DFT results

DFT (LDA) run on Co2ZrGe2 (space group I4/mmm), -1.6% biaxial strain in the (110) plane finished: density of states within about 0.2 eV of the Fermi energy = 0.618 states/eV per atom, energy relative to the unstrained structure = 8.569 meV per atom, average in-plane stress (σ_xx + σ_yy)/2 (tensile > 0) = -6.290 GPa
DFT (PBEsol) run on Ag2GaSn (space group P4/mmm) finished: density of states within about 0.2 eV of the Fermi energy = 0.314 states/eV per atom, mean Fermi speed = 11.94 10⁵ m/s, second-order elastic constant C11 = 102.7 GPa, second-order elastic constant C12 = 67.30 GPa, second-order elastic constant C13 = 71.02 GPa, second-order elastic constant C33 = 118.2 GPa
hybrid DFT (HSE06) run on AlP (space group P-6m2) finished: calculated VBM–CBM gap = 0.00 eV [experiment: AlP (phase not stated): band gap = 2.5 eV (at 0 or 4 K)]
DFT (PBEsol) run on Al₃BN₂P₂ (space group No. 115) finished: V/N = 12.8 Å³/atom
DFT (r2SCAN) run on ordered AlSb₀.₅As₀.₅ (space group No. 123), -1.2% uniaxial strain along [110] (remark: doubtful) finished: mean Fermi speed = 6.034 10⁵ m/s
PBEsol+DMFT run on Fe2C (space group I4/mcm) finished: maximum dynamically screened moment of a d shell in the paramagnetic state = 0.952 Bohr magnetons, maximum instantaneous local moment of a d shell = 1.995 Bohr magnetons, quasiparticle mass enhancement = 2.401
PET-MAD-S 1.6 (machine-learned potential) run on ordered CuAlTeSe₀.₅S₀.₅ (space group No. 1) finished: incompressibility = 62 GPa
PET-OMAD-S (machine-learned potential) run on CdBePH (space group No. 156) finished: incompressibility = 59 GPa
DFT (r2SCAN) run on K₂CaMgP₂ (space group No. 115) finished: formation energy = -0.86 eV per atom
optB86b-vdW run on wurtzite cadmium selenide (space group No. 186), -2.25% uniaxial strain along [11-20] finished: energy relative to the unstrained structure = 1.767 meV per atom, uniaxial stress (tension positive) = -0.858 GPa
MACE-MPA-0 (machine-learned potential) run on Ag2ZnIn (space group I-4m2) finished: shear modulus (VRH average) = 12.97 GPa, E_VRH = 36.51 GPa, second-order elastic constant C11 = 76.01 GPa, second-order elastic constant C12 = 63.52 GPa, second-order elastic constant C13 = 55.04 GPa, second-order elastic constant C33 = 93.84 GPa
HISS run on hexagonal iron germanide, +1.5% biaxial strain in the (10-10) plane finished: calculated VBM–CBM gap = 0.00 eV [experiment: unstrained FeGe (hexagonal kagome (CoSn type), P6/mmm): band gap = 0 eV (metallic, no gap)]
DFT (r2SCAN) run on ordered LaYP₀.₅Sb₀.₅Bi (space group No. 10) (remark: without LO-TO splitting) finished: ω_max(Γ) = 220 cm-1
r2SCAN+SOC run on Nb₅MoSn₂ (space group No. 115) finished: V/N = 18.2 Å³/atom
SevenNet-l3i5 (machine-learned potential) run on Mg3Ir2Ag (space group P4/mmm) finished: formation energy = -0.30 eV per atom
DFT (PBEsol) run on TiVCr₄ (space group No. 216), on the lattice of TiTaCr4 finished: minimum optical phonon frequency ω_min at the Γ point (imaginary modes negative) = 208.5 cm-1
hybrid DFT (HSE06) run on YScIn₂N₄ (space group No. 99), +2% biaxial strain in the (001) plane finished: calculated VBM–CBM gap = 1.53 eV
HISS run on HgSn₃Te₃Se (space group No. 38), on the lattice of PbSn3Te3Se finished: calculated VBM–CBM gap = 0.00 eV
AM05 run on Pt₄Pd₃In (space group No. 139) finished: V/N = 15.2 Å³/atom
DFT (PBEsol) run on lithium metavanadate (LiVO₃) (space group No. 8) finished: static dielectric constant κ = 5.4 [experiment: LiVO3 (C2/c): static permittivity = 20 (single crystal, along c)]
MACE-MPA-0 (machine-learned potential) run on ordered Mg₀.₅Hg₀.₅Se (space group No. 166) finished: V/N = 29.1 Å³/atom
SCAN run on Ca₂ZnC₃N₆ (space group No. 12), at 16 GPa finished: calculated E_g (direct) = 4.166 eV
hybrid DFT (HSE06) run on PdSnS₂ (space group No. 166), on the lattice of PdSnSe2 finished: density of states within about 0.2 eV of the Fermi energy = 0.627 states/eV per atom, mean Fermi speed = 5.961 10⁵ m/s
DFT (LDA) run on BeCdGe₂P₄ (space group No. 82), on the lattice of BeCdSi2P4 finished: calculated VBM–CBM gap = 0.77 eV
hybrid DFT (HSE06) run on Ta₂VN₃ (space group No. 46) finished: density of states within about 0.4 eV of the Fermi energy = 0.140 states/eV per atom
DFT (PBEsol) run on MoAgNi₂ (space group No. 25) finished: electron-phonon resistivity at 300 K = 44.0 μΩ·cm
r2SCAN+D3(BJ) run on V₂Te (space group No. 129), on the lattice of Ta2Te (remark: doubtful: a control may not isolate what it is meant to, or may not be quite as described; without LO-TO splitting) finished: ω_max(Γ) = 295 cm-1
DFT (PBEsol) run on KLaSnF₆ (space group No. 143) finished: electron effective mass m* = 1.57 m_e
r2SCAN+D3(BJ) run on Ca₃SiO (space group No. 74), +2% biaxial strain in the (001) plane, other dimensions held finished: energy relative to the unstrained structure = 8.242 meV per atom, average in-plane stress (σ_xx + σ_yy)/2 (tensile > 0) = 3.098 GPa
SevenNet-0+D3(BJ) (machine-learned potential) run on SiSSe (space group No. 12), -4.5% biaxial strain in the (001) plane, other dimensions held finished: energy relative to the unstrained structure = 19.57 meV per atom, average in-plane stress (σ_xx + σ_yy)/2 (tensile > 0) = -3.197 GPa
AM05 run on SrMn₂Sb₂ (space group No. 164), -2% biaxial strain in the (0001) plane (remark: not the ground state) finished: magnetization M = 1.29 μB/atom
TASK run on ordered In₀.₅Ga₀.₁₂₅Al₀.₃₇₅As (space group No. 119) finished: electron effective mass m* = 0.10 m_e